First-principles data

r2SCAN meta-GGA predicts that Ca₂ThS₄ in No. 65 (uniaxial ε_[001] = -4.5%, ε⊥ = 0) (remark: without LO-TO splitting) has a top optical phonon of 294 cm-1.

r2SCAN meta-GGA predicts that RuB in P-6m2 (+1.2% biaxial strain in the (11-20) plane) (remark: without LO-TO splitting) has a top optical phonon of 527 cm-1.

r2SCAN meta-GGA predicts that Ga₈NP₇ in No. 115 (remark: without LO-TO splitting) has a top optical phonon of 503 cm-1.

rVV10 gives stannous bromide (SnBr₂) in No. 12 (+0.75% uniaxial deformation along [100]) (remark: without LO-TO splitting) a top optical phonon of 152 cm-1.

SevenNet-0 (machine-learned potential) gives TiAg in No. 221 (remark: without LO-TO splitting) a top optical phonon of 161 cm-1.

r2SCAN meta-GGA gives BaIrGe in No. 129 (remark: without LO-TO splitting) a top optical phonon of 240 cm-1.

In experiments on GaP (F-43m), the highest zone-centre phonon is 364.8 cm⁻¹ (far-infrared ellipsometry). SG4 gives rock-salt gallium(III) phosphide (remark: without LO-TO splitting) a top optical phonon of 176 cm-1.

DFT-LDA predicts that Ba₂CdSeO₆ in No. 225 (remark: without LO-TO splitting) has a top optical phonon of 686 cm-1.

HISS predicts that In₂C in No. 194 (remark: without LO-TO splitting) has a top optical phonon of 510 cm-1.

r2SCAN meta-GGA gives Sr₂Sb₂O₂S₃ in No. 12 (remark: without LO-TO splitting) a top optical phonon of 647 cm-1.

r2SCAN meta-GGA predicts that ZnHgSn₂O₆ in No. 146 (remark: without LO-TO splitting) has a top optical phonon of 701 cm-1.

In experiments on unstrained PdSe2 (orthorhombic puckered pentagonal layered, Pbca), the highest zone-centre phonon is 271.5 cm⁻¹ (300 K, Raman). HSE06 hybrid DFT gives 1T-palladium diselenide in No. 164 (+1% uniaxial deformation along [0001]) (remark: without LO-TO splitting) a top optical phonon of 249 cm-1.

r2SCAN+rVV10 predicts that VMoSe3Te in P3m1 (remark: without LO-TO splitting) has a top optical phonon of 343 cm-1.

MEAM (force field) predicts that L12 Ni₃Co in No. 221 (biaxially strained by +0.8% in the (001) plane) (remark: without LO-TO splitting) has a top optical phonon of 316 cm-1.

r2SCAN meta-GGA gives AgPt in P4/nmm (on the lattice of RuPt) (remark: without LO-TO splitting) a top optical phonon of 244 cm-1.

r2SCAN meta-GGA gives ZnAg₂TiS₄ in No. 82 (remark: without LO-TO splitting) a top optical phonon of 403 cm-1.

DFT (PBEsol) predicts that Mg₃Zn₂Se₂Te₃ in No. 160 (biaxially strained by +1% in the (101̄0) plane) (remark: without LO-TO splitting) has a top optical phonon of 312 cm-1.

MEAM (force field) predicts that isoferroplatinum (FePt₃) (remark: not the ground state; without LO-TO splitting) has a top optical phonon of 214 cm-1.

In experiments on Te (crystalline tellurium, P3121) at ambient pressure, the highest zone-centre phonon is 142 cm⁻¹ (Raman scattering). r2SCAN meta-GGA predicts that tellurium (Te) in No. 152 (under 1.5 GPa) (remark: without LO-TO splitting) has a top optical phonon of 137 cm-1.

optPBE-vdW predicts that TaMnFeSn in No. 216 (remark: without LO-TO splitting) has a top optical phonon of 272 cm-1.

DFT (PBEsol) predicts that CuSnF₆ in No. 2 (-1.5% uniaxial deformation along [010]) (remark: without LO-TO splitting) has a top optical phonon of 581 cm-1.

r2SCAN meta-GGA gives VW₂ in No. 12 (remark: without LO-TO splitting) a top optical phonon of 296 cm-1.

PET-MAD-S 1.6 (machine-learned potential) predicts that TiNbRu₆ in No. 123 (remark: without LO-TO splitting) has a top optical phonon of 230 cm-1.

When unstrained WS2 (P63/mmc) is measured, the highest zone-centre phonon is 438.3 cm⁻¹ (powder, 300 K, infrared reflectance). GFN1-xTB (tight binding) gives rhombohedral tungsten disulphide (sheared by +2.25% between the [112̄0] and [0001] axes) (remark: doubtful: it relaxed to a cell whose proportions differ from the given one's by over 8%; without LO-TO splitting) a top optical phonon of 445 cm-1.